ordered Hf₀.₈Zr₀.₂N in R3̄m, No. 166 / AM05 / density of states within about 0.2 eV of the Fermi energy: 0.297 states/eV per atom
In4SbP3 in P-43m, +1.6% biaxial strain in the (001) plane / DFT-LDA / minimum optical phonon frequency ω_min at the Γ point (imaginary modes negative): 54.23 cm⁻¹
KLuAg₈Sb₄ in C2/m, No. 12 / DFT (PBE) / cell parameter a: 16.88 angstrom / b-axis length: 4.596 angstrom / c-axis length: 8.564 angstrom / density: 8.120 g/cm3 / mean nearest-neighbour distance: 2.896 angstrom / β angle of the conventional unit cell: 105.6 degrees
A15 trichromium silicide / DFT (PBEsol) / density of states within about 0.2 eV of the Fermi energy: 0.685 states/eV per atom
Na₂In₂S₃ in C2/m, No. 12, biaxial ε∥ = -0.8%, (010) plane / PET-MAD-S 1.6 (machine-learned potential) / V/N: 24.3 Å3/atom
rutile-type zirconium oxide, biaxial ε∥ = -0.75%, (001) plane / rigid-ion Morse (force field) / strain energy: 2.023 meV/atom / average in-plane stress (σxx + σyy)/2 (tensile > 0): -3.404 GPa
germanium(II) sulfide, ultrathin sheet, lattice parameters set to SnS values / DFT-LDA / me*: 0.32 m_e
B₅P₃AsSb in R3m, No. 160 / PET-OMAD-S (machine-learned potential) / minimum optical phonon frequency ω_min at the Γ point (imaginary modes negative): 82.17 cm⁻¹
SrPbAsI in Pmm2, No. 25 / GLLB-SC / direction-averaged hole mass mh (harmonic mean): 0.827 m_e
ordered Mg₀.₅Zn₀.₅O in R3̄m, No. 166, +1.5% axial strain in the [0001] direction / DFT (PBE) / εs: 19.2
Ga₃NAs₂ in I4̄m2, No. 119 / r2SCAN meta-GGA / bulk modulus B0: 93 GPa
NaLaPb2O6 in P4/mmm / DFT (PBEsol) (remark: doubtful) / density of states within about 0.2 eV of the Fermi energy: 0.053 states/eV per atom
ZrMoSiGe in Pmmm, No. 47, pressurized to 6 GPa / r2SCAN meta-GGA / density of states within about 0.2 eV of the Fermi energy: 0.500 states/eV per atom / average Fermi velocity: 5.938 10⁵ m/s
GeZrO4 in P-4m2 / DFT (PBEsol) / minimum optical phonon frequency ω_min at the Γ point (imaginary modes negative): -79.03 cm⁻¹
In₂GaAlO₆ in Cm, No. 8 / DFT (PBEsol) / density: 6.266 g/cm3 / mean nearest-neighbour distance: 1.946 angstrom / cell parameter a: 11.22 angstrom / b-axis length: 3.099 angstrom / c-axis length: 6.644 angstrom / β angle of the conventional unit cell: 104.3 degrees
rock-salt silver(I) chloride / GFN1-xTB (tight binding) / calculated minimum direct energy gap: 3.131 eV [experimental value: smallest direct gap 5.1 eV (roughly, at an unstated temperature, from the absorption edge)]
tantalum monocarbide in P6₃/mmc, No. 194, pressurized to 10 GPa / DFT (PBE) / cell parameter a: 3.094 angstrom / c-axis length: 5.517 angstrom / density: 14.01 g/cm3 / mean nearest-neighbour distance: 2.257 angstrom / mean bond length between the Ta site and its 6 nearest neighbours: 2.257 angstrom [experimental value: TaC (cubic, Fm-3m) at ambient pressure: density 14.4 g/cm³ (theoretical)]
Mn3SnN in R-3m, +1.6% biaxial strain in the (0001) plane / r2SCAN meta-GGA / magnetization M: 0.00 μB per atom [experimental value: unstrained Mn3SnN (perovskite, Pm-3m): saturation moment per atom 0.396 μB (ferromagnetic, per Mn atom)]
HfZrCrN₃ in P3m1, No. 156 / PET-OMat-S (machine-learned potential) / bulk modulus B0: 217 GPa
SrAl₂TiO₆ in R32, No. 155 / r2SCAN meta-GGA / cell parameter a: 5.193 angstrom / c-axis length: 12.94 angstrom / density: 4.707 g/cm3 / mean nearest-neighbour distance: 1.909 angstrom / minimum distance from O to its nearest neighbors: 1.822 angstrom / longest O–neighbour distance in the first coordination sphere: 2.013 angstrom
CdCo2O3 in P21/m / r2SCAN meta-GGA / calculated gap between occupied and unoccupied bands at the sampled k-points (may overestimate the band gap, reported as 0 below 0.1 eV): 0.00 eV
CaCu5-type LaNi5 in P6/mmm, at 16 GPa / SevenNet-l3i5 (machine-learned potential) / V/N: 13.0 Å3/atom [experimental value: LaNi5 (P6/mmm) at ambient pressure: volume 14.42 Å³/atom (diffraction)]
ordered CdS₀.₅Se₀.₅ in P3m1, No. 156 / DFT (PBE) / density: 4.994 g/cm3 / mean nearest-neighbour distance: 2.608 angstrom / cell parameter a: 4.289 angstrom / c-axis length: 14.02 angstrom / mean bond length between the Cd site and its 4 nearest neighbours: 2.628 angstrom
ordered Ti₀.₅Zr₀.₅Se₂ in R3̄m, No. 166, pressurized to 10 GPa / DFT (PBEsol) / density of states within about 0.4 eV of the Fermi energy: 0.500 states/eV per atom
Ti₂Ni₂GeSi₃ in Pm, No. 6, biaxial ε∥ = +2%, (001) plane / DFT (PBE) / cell parameter a: 6.029 angstrom / b-axis length: 2.963 angstrom / c-axis length: 6.462 angstrom / density: 5.324 g/cm3 / mean nearest-neighbour distance: 2.433 angstrom / minimum distance from Ti to its nearest neighbors: 2.591 angstrom
In₅Ga₃Se₆S₂ in P3m1, No. 156 / PET-MAD-S 1.6+D3(BJ) (machine-learned potential) / V/N: 26.7 Å3/atom
NiAl₇ in C2/m, No. 12 / MACE-MPA-0 (machine-learned potential) / V/N: 15.3 Å3/atom
Hf₂Ti₂N₃ in R3m, No. 160 / DFT-LDA / magnetization M: 0.00 μB per atom
K₄MnSi₂O₇ in P1̄, No. 2 / PBE+U / calculated gap between occupied and unoccupied bands at the sampled k-points (may overestimate the band gap, reported as 0 below 0.1 eV): 1.65 eV
SnSi₅Ge₆ in Pm, No. 6, [010], [100] shear strain component = +3.6% / PET-OMat-S (machine-learned potential) / strain energy: 4.554 meV/atom / shear stress τ: 1.742 GPa
Ba2GaTaO6 in P4/mmm, +2.4% biaxial strain in the (100) plane, other dimensions held / PBE+rVV10L / strain energy: 14.34 meV/atom / average in-plane stress (σxx + σyy)/2 (tensile > 0): 7.017 GPa
CuBrCl, ultrathin sheet / PBE+U / largest atomic spin magnetic moment: 0.555 Bohr magnetons